PBEsol run on tetragonal ordered Sn0.5Ge0.5S2 (I-4, tetragonal) finished: bulk modulus K = 17 GPa
HSE06 run on tetragonal Mg2ScSn (P4/mmm, tetragonal) finished: θ_D from elastic constants = 397.3 K
PBEsol run on rhombohedral CuCNSe (R3m, rhombohedral) finished: static k value = 5.9
HSE06 run on cubic HfRuAl2 (F-43m, cubic) finished: calculated band-gap energy = 0.46 eV
rigid-ion Morse (force field) run on tetragonal MgZn2O3 (I-4m2, tetragonal), at 5 GPa finished: volume per atom = 11.4 A^3/atom
PBEsol run on tetragonal BaSr2La (P4/mmm, tetragonal) finished: bulk modulus K = 14 GPa
PBEsol run on hexagonal MgTi4AlC2 (P-6m2, hexagonal) finished: volume per atom = 14.4 A^3/atom
PBEsol run on tetragonal ordered Mg0.5Cd0.5Te (P-4m2, tetragonal) finished: highest zone-center phonon frequency of the computed cell = 254.8 cm⁻¹, CdTe–MgTe mixing energy (F-43m endmembers as reference) = 2.888 meV per atom
r2SCAN run on monoclinic LiBaBO3 (C2/m, monoclinic) finished: electron effective mass = 0.66 m_e
PBEsol run on LaGa6Si (P4/mmm) finished: lowest zone-center optical phonon frequency (negative if imaginary) = 45.88 cm⁻¹, phonon-limited basal-plane resistivity at room temperature = 15.62 μΩ·cm, c-axis electron-phonon resistivity at room temperature = 73.12 μΩ·cm, total EPC strength λ = 0.765, mean free path l_e of conduction electrons at room temperature = 5.528 nm
PBEsol run on Mg4SbAs7 (P1) finished: electron effective mass = 0.45 m_e
r2SCAN run on cubic antiperovskite Ni3CuN finished: mass per unit volume = 8.325 g/cm³, mean nearest-neighbour distance = 2.002 Å, lattice parameter a = 3.699 Å, average Ni-site bond length (2 nearest neighbors) = 1.849 Å [experiment: a = 3.742 Å (polycrystal)]
rVV10 run on cubic Ar (Pm-3n, cubic) (remark: without LO-TO splitting) finished: highest optical phonon frequency at Γ = 126 cm⁻¹
PBEsol run on monoclinic In2Sn (C2/m, monoclinic) finished: formation energy = 0.00 eV atom⁻¹
MACE-MPA-0 (machine-learned potential) run on triclinic Ba2Ga2TaNbO10 (P-1, triclinic) finished: volume per atom = 15.1 A^3/atom
PET-OMat-S (machine-learned potential) run on trigonal ordered Sn0.25Si0.25Ge0.5 (P3m1, trigonal) finished: volume per atom = 25.8 A^3/atom
SevenNet-l3i5 (machine-learned potential) run on tetragonal CaPt3B (P4mm, tetragonal) finished: lowest zone-center optical phonon frequency (negative if imaginary) = 76.49 cm⁻¹
PBEsol run on NiAs-type MgS (P63/mmc) finished: volume per atom = 17.5 A^3/atom [experiment: MgS (Fm-3m): volume 17.61 Å³/atom (diffraction)]
PBEsol run on tetragonal NbRuCo2 (P4/mmm, tetragonal), +1.5% shear strain between [001] and [110] finished: average DOS within approximately ±0.2 eV of the Fermi level = 1.028 states/eV per atom, mean carrier speed at the Fermi energy = 3.327 10⁵ m/s, E_strained − E_unstrained = 1.582 meV per atom, shear component of the stress tensor = 2.736 GPa
r2SCAN run on rhombohedral CsTlO2 (R-3m, rhombohedral), -1.5% biaxial strain in the (0001) plane finished: calculated E_g^dir = 1.669 eV
PET-OMat-S (machine-learned potential) run on orthorhombic B3AlP3As (Pmm2, orthorhombic) finished: formation energy = -0.21 eV atom⁻¹
PET-OMat-S (machine-learned potential) run on L21 TiPd2In finished: formation energy = -0.57 eV atom⁻¹
r2SCAN run on orthorhombic LaLuAg2Cu2Zn6 (Imm2, orthorhombic), +1.6% biaxial strain in the (010) plane finished: lowest zone-center optical phonon frequency (negative if imaginary) = 48.88 cm⁻¹
r2SCAN run on In2Al5As4Bi3 (R3m) finished: formation energy = -0.26 eV atom⁻¹
r2SCAN run on tetragonal Mg4Zn2GeO8 (I4/mmm, tetragonal) finished: electron effective mass = 0.31 m_e
r2SCAN run on Ni3In2Sn (R32) finished: volume per atom = 17.2 A^3/atom
r²SCAN+SOC run on tetragonal CaRu2GeAs (I4mm, tetragonal), +1% biaxial strain in the (100) plane finished: calculated band-gap energy = 0.00 eV
r2SCAN run on MgGa2 (R-3m) finished: calculated band-gap energy = 0.00 eV
PBEsol run on cubic SrF2, started as fluorite finished: volume per atom = 15.9 A^3/atom [experiment: volume 16.26 Å³/atom (diffraction)]
r2SCAN run on monoclinic Li2Tl2STe3 (C2, monoclinic) finished: mass per unit volume = 5.533 g/cm³, mean nearest-neighbour distance = 2.599 Å, lattice parameter a = 13.92 Å, lattice constant b = 6.410 Å, lattice constant c = 6.239 Å, ∠(a, c) of the conventional cell = 115.5 degrees
r2SCAN run on orthorhombic Ru2GeSb (Pmc2_1, orthorhombic) finished: intrinsic resistivity at 300 K = 86.8 μΩ·cm
r²SCAN+rVV10 run on cubic ScAgCuCd (F-43m, cubic), on the lattice of ScAgCuIn finished: average DOS within approximately ±0.2 eV of the Fermi level = 0.585 states/eV per atom, mean carrier speed at the Fermi energy = 5.434 10⁵ m/s